{"compound": "ScLuSi2O7", "space_group": "C2", "method": "SevenNet-0 (machine-learned potential)", "formation enthalpy [eV atom⁻¹]": -3.26}
{"compound": "Pb₂Cd₂SnTe₅", "space_group": "No. 160", "system": "(0001) in-plane biaxial strain of +1.5%", "method": "r2SCAN meta-GGA", "strain energy Es [meV/atom]": 2.897, "direction-averaged in-plane stress σip (positive for tension) [GPa]": 1.030}
{"compound": "H₂TeO₃", "space_group": "No. 1", "method": "r2SCANh", "theoretical bandgap [eV]": 4.67}
{"compound": "alpha-quartz GeO₂", "method": "DFT-LDA", "cell volume per atom [Å^3/atom]": 12.9, "expt.": "volume 13.54 Å³/atom (298 K, diffraction)"}